Calculated properties

Compound & Space group & System & Method & Remark & Result & measured \\
\hline
Zn2Hg3Se5 & R3m, no. 160 & - & PET-MAD-S 1.6 (machine-learned potential) & - & elastic constant C44 16.21 GPa; Poisson's ratio (Hill average) 0.342; longitudinal speed of sound in a polycrystal 3.272 km/s; transverse speed of sound in a polycrystal 1.604 km/s; elastic Debye temperature 179.1 K & - \\
CaLaN4 & C2 & on the lattice of SrLaN4 & r2SCAN & - & phonon-limited resistivity at 300 K 32.2 μΩ cm & - \\
Sr4S3Se & Pm-3m & - & LDA & without LO-TO splitting & highest zone-center phonon frequency 209 cm-1 & - \\
SnCoCd2 & P63/mmc, no. 194 & - & MACE-MPA-0 (machine-learned potential) & - & bulk modulus 80 GPa & - \\
Sn2CaBaO6 & Imm2, no. 44 & - & r2SCAN+D3(BJ) & - & formation energy -2.50 eV/atom & - \\
TlRbSb2S4 & C2, no. 5 & - & LDA & doubtful: it includes the strain energy of another functional's geometry & formation energy -0.55 eV/atom & - \\
Ge2BiSbTe5 & R3m & - & PBE0 & doubtful & calculated smallest direct gap 0.845 eV & - \\
Ag2RhTi & I4/mmm, no. 139 & at p = 4.5 GPa & MACE-MPA-0 (machine-learned potential) & without LO-TO splitting & highest zone-center phonon frequency 235 cm-1 & - \\
Al3InP2Sb2 & Cm, no. 8 & (001) biaxial strain, ε = -1% & LDA & - & volume 24.9 Å³/atom & - \\
Sn2MgO5 & Cmcm, no. 63 & - & PBEsol & - & calculated band gap 1.94 eV & - \\
RhVNb2 & P4/mmm, no. 123 & - & OFR2 & - & calculated band gap 0.00 eV & - \\
SnMnSr & P4/nmm, no. 129 & - & r2SCAN & doubtful: it includes the strain energy of another functional's geometry & formation energy -0.55 eV/atom & - \\
AgCoTe4 & P2/m, no. 10 & at p = 1.5 GPa & LDA & without LO-TO splitting & highest zone-center phonon frequency 247 cm-1 & - \\
Y2ZnAl3 & P3m1 & - & r2SCAN & - & density of states within about 0.2 eV of the Fermi level 0.413 states/eV per atom; Drude plasma energy (mean over directions) 3.526 eV; Drude plasma energy (in the basal plane) 3.869 eV; Drude plasma energy (along c) 2.712 eV; resistivity times mean free path, ρλ (mean over directions) 20.56 10⁻¹⁶ Ω m²; resistivity times mean free path, ρλ (in the basal plane) 17.84 10⁻¹⁶ Ω m² & - \\
Al4PAs2Sb & R3m, no. 160 & at p = 1.5 GPa & PBEsol & - & volume 23.3 Å³/atom & - \\
Rh2W & Cmcm, no. 63 & - & r2SCAN & - & density of states within about 0.2 eV of the Fermi level 0.778 states/eV per atom; Drude plasma energy (mean over directions) 4.794 eV; resistivity times mean free path, ρλ (mean over directions) 9.485 10⁻¹⁶ Ω m² & - \\
KCrO2 (potassium chromite) & Cmcm, no. 63 & - & r2SCAN & - & highest zone-centre vibration of the computed cell 610.7 cm⁻¹; largest spin moment on one atom 2.584 μB & - \\
MoN2 (molybdenum dinitride) & P63/mmc, no. 194 & - & PBEsol & without LO-TO splitting & highest zone-center phonon frequency 1138 cm-1 & - \\
Y2SrF8 & C2/m, no. 12 & uniaxial strain ∥ [001]: -1.5% & optB86b-vdW & - & calculated smallest direct gap 7.232 eV & - \\
zircon lutetium orthovanadate & - & - & r2SCAN & - & calculated smallest direct gap 3.288 eV & band gap 3.79 eV (normal-incidence reflectance maximum) \\
GaIn5P4As2 & P1, no. 1 & - & r2SCAN & - & hole mass (harmonic mean over directions) 0.144 m_e; highest zone-centre vibration of the computed cell 333.3 cm⁻¹; energy of mixing from Ga3P2As and In3P2As in the C222 structure 10.55 meV/atom & - \\
Mo2ZrS8 & C2/m, no. 12 & - & HSE06+D3(BJ) & - & volume 21.3 Å³/atom & - \\
CuAl2-type dichromium boride & - & - & PBEsol+DMFT & - & largest lasting moment of a d shell in the paramagnet 0.216 μB; largest instantaneous moment of a d shell 1.911 μB; mass enhancement of the quasiparticles 1.254 & - \\
GaLuRb2Cl6 & R-3, no. 148 & - & PBEsol & - & volume 30.3 Å³/atom & - \\